| Crystal | Space group | System | expt. | Method | Remark | Cell volume per atom [Å^3/atom] |
|---|---|---|---|---|---|---|
| In3AlP2Sb2 | Fmm2 | - | - | DFT (r2SCAN) | - | 28.7 |
| CuPt-ordered Ga₂PAs | #160 | at 2 GPa | - | DFT (LDA) | - | 20.4 |
| Ti₃Co₁₃ | #187 | at 4 GPa | - | MACE-MPA-0 (machine-learned potential) | - | 11.3 |
| Au₄AgSb | #12 | - | - | DFT-PBEsol | - | 18.1 |
| Pt₃AuPd₂Cu₆ | #107 | - | - | DFT (r2SCAN) | - | 13.6 |
| Ti₇Mo | #123 | - | - | DFT (r2SCAN) | - | 16.9 |
| GdCoGe₃ | #107 | - | - | hybrid DFT (HSE06) | - | 17.5 |
| Rb₂NbBr₄I₂ | #139 | - | - | SOGGA | - | 34.0 |
| Pt₅NiPd₄ | #123 | - | - | PET-OMat-S (machine-learned potential) | - | 15.0 |
| Sr₂CaTi₃O₉ | #6 | - | - | MACE-MPA-0 (machine-learned potential) | - | 12.1 |
| Mo₃Ru₃AgAl | #25 | - | - | TM | - | 14.8 |
| CaCoNiSi₂ | #119 | - | - | DFT-PBEsol | - | 14.6 |
| Ta₃TiMo₂Pt₂ | #107 | - | - | MACE-MPA-0 (machine-learned potential) | - | 16.6 |
| L12 TiIr3 | Pm-3m | - | volume = 14.21 Å³/atom (diffraction) | TPSS | - | 14.3 |
| HfTa₄Fe | #12 | - | - | DFT (r2SCAN) | - | 17.5 |
| KCoO₂ | #194 | - | KCoO2 (P4/nmm): volume = 14.36 Å³/atom (diffraction) | DFT (r2SCAN) | - | 11.0 |
| Ti3SbO2 | P-3m1 | at 3 GPa | - | DFT (r2SCAN) | - | 12.6 |
| BaAgAlF₆ | #149 | at 6 GPa | - | PET-MAD-S 1.6 (machine-learned potential) | - | 14.7 |
| Pd₄AgGa | #65 | - | - | DFT (r2SCAN) | - | 15.1 |
| MgIr₂Sn₂ | #59 | - | - | SevenNet-l3i5 (machine-learned potential) | - | 19.3 |
| zirconium dodecaboride (ZrB₁₂) | #225 | +2% biaxial strain in the (001) plane | unstrained ZrB12 (Fm-3m): volume = 7.81 Å³/atom (140 K, diffraction) | hybrid DFT (HSE06) | - | 7.9 |
| SrCaFePbO6 | F-43m | - | - | BEEF-vdW | - | 13.5 |
| C₄₀H₄₂ | #2 | at 1 GPa | C40H42 (P-1) at ambient pressure: volume = 9.01 Å³/atom (100 K, diffraction) | PET-OMAD-S+D3(BJ) (machine-learned potential) | doubtful: it relaxed to a cell whose proportions differ from the given one's by over 8% | 7.8 |
| BaCaAg₂As₂ | #164 | -1.5% uniaxial strain along [11-20] | - | PET-OMat-S (machine-learned potential) | - | 25.3 |